Computed values

AlGa2P3 in Cm, (010)-plane biaxial strain: +2%
functional: GFN1-xTB (tight binding)
volume: 22.7 Å³/atom

GaMnSSb in R3m
functional: r²SCAN
remark: not the ground state
volume: 25.7 Å³/atom

Mg2S4Si in P-3m1, uniaxial strain ε = -2% along [11-20]
functional: GGA-PBEsol
volume: 19.5 Å³/atom

Al9Cu4Pt2 in P-3m1
functional: GGA-PBEsol
volume: 15.1 Å³/atom

magnesium pyrovanadate in C2/m
functional: SevenNet-0 (machine-learned potential)
volume: 12.6 Å³/atom
lab value: Mg2V2O7 (P-1): volume 12.13 Å³/atom (diffraction)

F3In2 in C2/m
functional: GGA-PBEsol
volume: 18.0 Å³/atom

Hg2ZnTe3 in Immm
functional: SevenNet-0 (machine-learned potential)
volume: 27.6 Å³/atom

alpha-nickel(II) sulfide
functional: r²SCAN
volume: 13.1 Å³/atom
lab value: volume 13.71 Å³/atom (300 K, diffraction)

BrI3Mg4Se2 in Cm
functional: r²SCAN+D3(BJ)
volume: 27.3 Å³/atom

Tl2S in P-3m1
functional: rMS-RPBEl
volume: 35.3 Å³/atom
lab value: volume 28.71 Å³/atom (diffraction)

Mg3S2Se in Cc
functional: DFT-LDA
volume: 23.6 Å³/atom

C8H20Cu2I2N4S4 in P-1, at 0.5 GPa
functional: MACE-MPA-0+D3(BJ) (machine-learned potential)
volume: 12.3 Å³/atom
lab value: C8H20Cu2I2N4S4 (P-1) at ambient pressure: volume 12.75 Å³/atom (296 K, diffraction)